Computed values

Formula  Symmetry  System  experiment  Theory  Calculated bandgap [eV]
tetragonal MgLaSn  I4/mmm  -  -  HSE  0.00
monoclinic TaSn$_3$S$_6$Se$_2$  Pm  two-dimensional crystal, 1 layer thick  -  LDA  0.00
EuMoO4  I41/a  -  -  HSE  0.70
(010)-oriented Rh2O3(II)-type Ga$_2$O$_3$ surface  -  10.0 Å thick  bulk Ga2O3 (β, C2/m): optical gap = 4.55 eV (single crystal, (010) face, UV transmission)  HSE  2.71
Cs2TlSb  Imm2  -  -  HISS+SOC  0.46
(010)-oriented orthorhombic Y$_2$IrSi surface  Amm2  10.3 Å thick  -  HSE  0.00
Sr2SiO4  Fddd  (010) surface, 7.6 Å film  -  GW (G₀W₀@r2SCAN)  4.88
(11$\bar{2}$0)-oriented trigonal YAgS$_2$ surface  P3m1  6.0 Å thick  -  HISS  3.53
PdCu2Si  Fmmm  -  -  GGA-PBEsol  0.00
(101)-oriented tetragonal FeCu$_2$Al$_4$ surface  I4/mmm  11.5 Å thick  -  r2SCAN+rVV10  0.00
Al2SeS2  Cc  -  -  HLE16  3.18
rhombohedral KIrS$_2$  R3m  -  -  GGA-PBEsol  1.13
Sr2Pt2Pd2P3  I-4m2  -  -  SOGGA  0.00
tetragonal Ta$_5$W$_4$Ru  P4/mmm  -  -  HSE12s  0.00
hexagonal BaPd$_2$Ga  P6$_3$/mmc  -  -  HISS  0.00
tetragonal Zr$_3$Au  P4/mmm  -  Zr3Au (Pm-3n): band gap = 0 eV (a metal, no gap)  LDA  0.00
Sr2Ca3IrPd  P-1  -  -  HSE  0.00
(11$\bar{2}$0)-oriented rhombohedral Sc$_4$Zn$_3$Al surface  R$\bar{3}$m  7.0 Å thick  -  r²SCAN  0.00
(100)-oriented tetragonal AgCd$_2$GaS$_4$ surface  I$\bar{4}$2m  14.4 Å thick  bulk AgCd2GaS4 (Pmn21): band gap = 2.15 eV (300 K)  HSE12  2.42
YNi3AlTl  Imma  -  -  HSE  0.00
Sc5As4S  I4/m  -  -  HSE  0.00
tetragonal YNi$_2$Al$_2$  I4/mmm  -  -  HSE  0.00
La2PdGa  P4/mmm  (110) surface, 12.9 Å film  -  HSE  0.00
(010)-oriented monoclinic Y$_2$ScIn$_3$Se$_6$ surface  C2/m  12.0 Å thick  -  MS1  1.03